crystal & symmetry & system & measured & method & remark & result \\
\hline
Mn3Cd2O8 & C2/m, #12 & - & volume = 11.22 Å³/atom (diffraction) & DFT-PBEsol & not the ground state & volume 11.1 Å³/atom \\
ThIrBi & F-43m & (110) surface, 4.8 Å film & - & r2SCAN+SOC & - & electron affinity 3.12 eV \\
Mo4W5Nb & P4/mmm, #123 & (110) surface, 8.9 Å thick film & - & r2SCAN+SOC & - & work function 4.73 eV \\
ZrSr3Ba3O8 & C2/m, #12 & - & - & DFT-r2SCAN & - & volume 19.2 Å³/atom \\
NiHf2As & P21/m, #11 & - & - & PBEsol+DMFT & - & largest lasting moment of a d shell in the paramagnet 0.054 μB; largest instantaneous moment of a d shell 1.053 μB; mass enhancement of the quasiparticles 1.082 \\
HfNiGe & F-43m & neutral Ni vacancy, 24-atom cell, from the pure elements & - & DFT-PBEsol & - & formation energy 1.73 eV \\
IrLaCaSr2 & P4/mmm, #123 & - & - & r2SCAN+SOC & - & density of states within about 0.4 eV of the Fermi level 0.751 states/eV per atom \\
Ga7Ir2Sc & Fmmm, #69 & substitutional Hg on the Ga site (4-fold site), 1 out of 21 & - & r2SCAN+SOC & - & density of states within about 0.4 eV of the Fermi level 0.402 states/eV per atom \\
CdI2 (cadmium iodide) & - & freestanding sheet & - & AM05 & - & ionization energy 6.20 eV \\
NaH3PNO3 & P63, #173 & substitutional Ag on the Na site, 1 out of 6 & - & DFT-r2SCAN & - & substitution energy 3.59 eV \\
Zr5C4N & Immm & neutral N-on-C antisite (site 1 of 2), 30-atom cell, from the pure elements & - & DFT (LDA) & doubtful: it includes the strain energy of another functional's geometry & formation energy -2.89 eV \\
Mg4ZnSSe4 & P1 & - & - & DFT-r2SCAN & - & formation energy -1.37 eV/atom \\
Al (aluminum) & I4/mmm, #139 & (110) surface, 10.0 Å thick film & Al (Fm-3m): mean surface energy = 0.98 J/m² & DFT-PBEsol & - & surface energy 1.08 J/m2 \\
TaZrC2 & R-3m, #166 & substitutional Hf on the Zr site, 1 out of 8 & - & PET-OMat-S (machine-learned potential) & - & substitution energy -0.18 eV \\
Zr2Hf & P-62m, #189 & substitutional Ta on the Zr site (next to 6 Hf and 6 Zr), 25% Ta substitution & - & AM05 & - & density of states within about 0.4 eV of the Fermi level 1.196 states/eV per atom \\
PtTaSe5 & Cmcm, #63 & freestanding sheet, number of layers: 1 & - & DFT (LDA) & doubtful & density of states within about 0.2 eV of the Fermi level 0.253 states/eV per atom \\
Sn6AuNi3 & R-3m, #166 & (11-20) surface, 6.4 Å thick film & - & MACE-MPA-0 (machine-learned potential) & - & surface energy 0.67 J/m2 \\
Ba2SiS4 & Ama2 & - & - & TASK & - & hole mass (harmonic mean over directions) 1.431 m_e \\
TaW4Mo & P21/m & Sc substituting for Ta, 1 in 4 & - & r2SCAN-L & doubtful: it includes the strain energy of another functional's geometry & substitution energy 0.91 eV \\
GaRhLa & P63/mmc, #194 & - & - & DFT-PBEsol & - & calculated band gap 0.00 eV \\
Bi2InTi5 & I4/mcm, #140 & (100) surface, 10.6 Å thick film & - & DFT-HSE06 & - & work function 4.15 eV \\
AuNi2PtSc4 & R-3m, #166 & - & - & DFT-r2SCAN & - & density of states within about 0.2 eV of the Fermi level 0.614 states/eV per atom \\
Pd2Au & I4/mmm & Cd substituting for Au, 1 in 9 & - & DFT (LDA) & - & density of states within about 0.4 eV of the Fermi level 1.181 states/eV per atom \\
RhCo4 & R-3m & (10-11) surface, 4.4 Å film & - & DFT-r2SCAN & - & net magnetic moment 1.73 μB/atom \\
InAu3Sc4 & R-3m, #166 & (11-20) surface, 12.0 Å thick film & - & DFT-HSE06 & - & density of states within about 0.2 eV of the Fermi level 0.566 states/eV per atom \\
Ga3Al2InSe5S & Cm, #8 & - & - & mBJ & doubtful & mean electron effective mass 0.47 m_e \\
Bi2Y3S & P-3m1, #164 & substitutional Fe on the Bi site, 1 out of 8 & - & r2SCAN+SOC & - & density of states within about 0.4 eV of the Fermi level 0.412 states/eV per atom \\
SnCu2Au2 & I4mm, #107 & - & - & DFT-r2SCAN & - & density of states within about 0.4 eV of the Fermi level 0.283 states/eV per atom \\
GaCuIrZr & F-43m, #216 & - & - & MACE-MPA-0 (machine-learned potential) & - & volume 15.9 Å³/atom \\
MoTaSi & P-62m, #189 & (10-10) surface, 6.0 Å thick film & - & DFT-HSE06 & doubtful: it includes the strain energy of another functional's geometry & surface energy 3.05 J/m2 \\
fluorite-type Sn2Pt & Fm-3m, #225 & substitutional Fe on the Pt site, 1 out of 8 & - & OFR2 & doubtful & density of states within about 0.4 eV of the Fermi level 0.356 states/eV per atom \\
Au5Sn4 & I4/m & - & - & optB88-vdW & doubtful: it includes the strain energy of another functional's geometry & formation energy 0.06 eV/atom \\